tungsten disulphide, 2D slab, in the WSe$_{2}$ lattice by hybrid DFT (HSE06) -> calculated smallest direct gap 1.755 eV
Ga$_{3}$P$_{2}$As (space group P-4m2), under uniaxial strain of +1.5% in the [100] direction by DFT (PBEsol) -> lattice constant c 16.41 Å, density 4.544 g/cm³, mean distance to the nearest neighbour 2.383 Å, shortest distance from Ga to its first shell of neighbours 2.366 Å, longest distance from Ga to its first shell of neighbours 2.438 Å, mean transverse strain -0.344 %
CdZnAsI (space group R3m), -1% (0001) biaxial strain by PET-OMAD-S (machine-learned potential) -> lowest optical phonon at the zone centre (negative if imaginary) 37.09 cm⁻¹
B2 ScPd by DFT (r2SCAN) -> volume 18 Å³ per atom; vs measured: volume 17.69 Å³/atom (diffraction)
Ga5AlP6 (space group R3) by r2SCAN+rVV10 -> volume 20 Å³ per atom
YScIn$_{2}$N$_{4}$ (space group Cm), [001], [010] shear strain component = +1.5% by vdW-DF-cx -> calculated smallest direct gap 1.203 eV
chromium difluoride (space group P4$_{2}$/mnm) by DFT (PBE) (remark: not the ground state) -> density of states within about 0.2 eV of the Fermi level 0.455 states/eV per atom, largest spin moment on one atom 3.647 μB; vs measured: CrF2 (distorted rutile, P21/c): ordered moment 4 μB (for Cr)
Sn$_{3}$SO$_{6}$ (space group Cmcm) by DFT (LDA) (remark: doubtful: it includes the strain energy of another functional's geometry) -> formation energy -1.6 eV per atom
Ga$_{3}$AlB$_{2}$N$_{6}$ (space group Cm) by PET-MAD-S 1.6 (machine-learned potential) -> volume 9 Å³ per atom
KCdSb (space group P4/nmm), -1% (001) biaxial strain by DFT (LDA) -> volume 29 Å³ per atom
Y3TaO7 (space group C2221), +2% uniaxial strain along [010] by DFT (PBEsol) -> electron effective mass 1.09 electron masses
orthorhombic magnesium silicon nitride, ε$_{biax}$ = -3% in the (100) plane, all other strains zero by DFT (PBEsol) -> mean distance to the nearest neighbour 1.792 Å, shortest distance from Si to its first shell of neighbours 1.710 Å, longest distance from Si to its first shell of neighbours 1.743 Å
SnCdGe2N4 (space group Cm) by DFT (PBEsol) -> lattice constant a 8.846 Å, lattice constant b 5.664 Å, lattice constant c 5.163 Å, density 6.655 g/cm³, mean distance to the nearest neighbour 1.929 Å, β of the conventional cell 123.5 °
gamma-Nb$_{4}$N$_{3}$, +2% (001) biaxial strain by DFT (PBEsol) -> lattice constant a 4.447 Å, lattice constant c 8.506 Å, density 8.168 g/cm³, mean distance to the nearest neighbour 2.140 Å, shortest distance from Nb to its first shell of neighbours 2.126 Å, longest distance from Nb to its first shell of neighbours 2.224 Å; vs measured: unstrained Nb4N3 (γ, I4/mmm): a = 4.386, c = 8.683 Å; unstrained NbN0.75 (alloy, γ, I4/mmm): density 8.32 g/cm³ (pycnometric)
ordered In$_{0.5}$Ga$_{0.5}$As (space group R-3m), +1.6% (0001) biaxial strain by PBE+D4 -> volume 21 Å³ per atom
La$_{2}$CoTiO$_{6}$ (space group P4/mmm) by DFT (PBEsol) -> volume 11 Å³ per atom